Simulation summary

## MoWS$_4$ (Cm), atomically thin sheet, number of layers: 2
PBE+D3(BJ) results
calculated electronic band gap: 1.2 eV
measured: MoWS4 (alloy, P63/mmc): optical gap = 1.87 eV (1 layer, reflectance contrast at room temperature)